Q: What does DFT (r2SCAN) give for Li<sub>3</sub>LuF<sub>6</sub> in P-31c, trigonal?
A: The formation energy is -3.5 eV/atom.

Q: What does DFT (r2SCAN) give for Hf<sub>3</sub>NiIr<sub>2</sub>Al<sub>3</sub> in P-62m, hexagonal?
A: The density is 11.90 g/cm³, the cohesive energy is 6.32 eV/atom and the states at Fermi level is 0.304 per eV per atom.

Task: estimate the DFT (r2SCAN) result for TaMoN in P4/nmm, tetragonal.
Answer: density 13.06 g/cm³, energy above competing phases 16 meV/atom and states at Fermi level 0.236 per eV per atom

Task: estimate the DFT (r2SCAN) result for CoMnS<sub>2</sub> in Pmn2<sub>1</sub>, orthorhombic.
Answer: largest atomic moment 4.06 μB, magnetisation 0.00 T and lead of parallel spins over the best other order -230 meV per magnetic atom

Q: What does r2SCAN+rVV10 give for NaCuS in P4/nmm, tetragonal?
A: The volume is 16 Å³/atom.

Q: What does the Bethe-Salpeter equation (on r2SCAN's bands) give for lithium bisulfide in C2, monoclinic (gap: HSE06)?
A: The binding energy of the lowest singlet exciton by the Bethe-Salpeter equation is 0.819 eV, the height of the first bright exciton above the lowest singlet is 0.000 meV, the total oscillator strength of the first bright exciton is 0.88 per nm³, the best-polarised oscillator strength of the first bright exciton is 2.6 per nm³ and the height of the lowest singlet exciton above the lowest triplet is 490.6 meV.

Task: estimate the DFT (r2SCAN) result for LaRhTe in R3m, rhombohedral.
Answer: volume 25 Å³/atom

Task: estimate the DFT (r2SCAN) result for KCuAlF<sub>6</sub> in P-42<sub>1</sub>m, tetragonal.
Answer: formation energy -3.0 eV/atom

Task: estimate the hybrid DFT (HSE06) result for Pb3Nb4O13 in R3m.
Answer: computed band gap 3.9 eV
In the lab, Pb3Nb4O13 (phase not stated) shows a band gap of 2.95 eV.

Task: estimate the DFT (r2SCAN) result for protactinium(V) fluoride in R32, rhombohedral.
Answer: density 4.37 g/cm³ and cohesive energy 5.71 eV/atom
Experimentally, PaF5 (tetragonal, I-42d) has a density of 6.28 g/cm³.

Task: estimate the r2SCAN+rVV10 result for Mg<sub>3</sub>Br<sub>4</sub>Cl<sub>2</sub> in C2/c, monoclinic.
Answer: formation energy -1.9 eV/atom

Q: What does r2SCAN+U give for wolframite-type manganese(II) molybdate?
A: The formation energy is -2.1 eV/atom.
Experiment gives MnMoO4 (C2/m) a formation enthalpy of -284.8 kcal/mol (298 K, solution calorimetry).

Q: What does r2SCAN+D3 give for Ca(OH)Cl·5H<sub>2</sub>O in C2, monoclinic?
A: The volume is 8 Å³/atom.

Q: What does DFT (r2SCAN) give for Mn<sub>2</sub>Ni<sub>6</sub>H<sub>5</sub> in R-3m, rhombohedral?
A: The formation energy is -0.1 eV/atom.

Q: What does r2SCAN+D4 give for (H<sub>3</sub>O)Cl in R3m, rhombohedral?
A: The formation energy is -1.0 eV/atom.

Task: estimate the DFT (r2SCAN) result for CaAs in P-62m, hexagonal.
Answer: volume 26 Å³/atom
In the lab, it shows a volume of 26.39 Å³/atom (diffraction).

Q: What does DFT-PBE give for CaAlTaO<sub>5</sub> in C2/c, monoclinic?
A: The density is 5.24 g/cm³, the energy above competing phases is -6 meV/atom and the cohesive energy is 6.67 eV/atom.

Q: What does PBEsol+DMFT at 600 K with a fixed double counting, paramagnetic give for NaFeP in P4/nmm, tetragonal (double counting: fixed, kelvin: 600)?
A: The paramagnet's gap by DMFT is 0.0 eV, the mass enhancement by DMFT is 1.9, the electronic heat capacity coefficient γ by DMFT, per formula unit is 7.0 mJ/(mol K²), the paramagnet's largest lasting local moment along one axis by DMFT is 0.7 μB and the largest instantaneous local moment along one axis by DMFT is 1.96 μB.

Task: estimate the optB86b-vdW result for ordered In<sub>0.5</sub>Al<sub>0.5</sub>I<sub>2</sub> in I4<sub>1</sub>/a, tetragonal.
Answer: net magnetic moment 0.0 μB/atom

Task: estimate the r2SCAN+U result for NiFe2O4 in Cmc21.
Answer: largest atomic moment 3.97 μB, magnetisation 0.32 T and lead of parallel spins over the best other order -156.1 meV per magnetic atom
Measurements on NiFe2O4 (inverse spinel, Fd-3m) find an ordered moment of 4.86 μB (for Fe, tetrahedral A site, neutron diffraction). Measurements on NiFe2O4 (spinel, Fd-3m) find a saturation magnetisation of 0.339 T (290 K).

Q: What does DFT (r2SCAN) give for BaAgBi in P-6m2, hexagonal?
A: The net magnetic moment is 0.0 μB/atom.

Task: estimate the hybrid DFT (HSE06) result for CaY<sub>2</sub>O<sub>4</sub> in Fd-3m, cubic.
Answer: net magnetic moment 0.0 μB/atom

Task: estimate the DFT (r2SCAN) result for half-Heusler ScAuSn in F-43m.
Answer: shear modulus 51.1 GPa and Young's modulus 131 GPa

Task: estimate the a study of an altermagnet's splitting in HSE06 (with r2SCAN's k-mesh correction) result for LiPd2F5 in I41/amd.
Answer: mean altermagnetic splitting in HSE06 0.049 eV